{"formula": "titanite-type CaSi₂O₅", "sg": "C2/c", "xc": "PBEsol", "volume [Å3/atom]": 10.1, "observed": "volume 10.00 Å³/atom (diffraction)"}
{"formula": "antifluorite Li2S", "sg": "Fm-3m", "xc": "PET-OMat (a learned potential that was trained on PBE), at its own relaxed structure and not DFT's", "volume [Å3/atom]": 15.4, "observed": "volume 15.62 Å³/atom (diffraction)"}